First-principles data

1. Ti2N2ClBr (space group Pmm2): PET-OMat-S+D3(BJ) (machine-learned potential) (remark: without LO-TO splitting) highest phonon wavenumber at q = 0 (without LO–TO splitting) 633 cm⁻¹
2. galena (PbS): PBE (remark: without LO-TO splitting) highest phonon wavenumber at q = 0 (without LO–TO splitting) 36 cm⁻¹ [experiment: highest zone-centre phonon = 65 cm⁻¹ (at 300 K)]
3. Ga2N3Y (space group No. 15): PET-OMat-S (machine-learned potential) (remark: without LO-TO splitting) highest phonon wavenumber at q = 0 (without LO–TO splitting) 631 cm⁻¹
4. Mn2NiNbO6 (space group R3): MACE-MPA-0 (machine-learned potential) (remark: not the ground state; without LO-TO splitting) highest phonon wavenumber at q = 0 (without LO–TO splitting) 664 cm⁻¹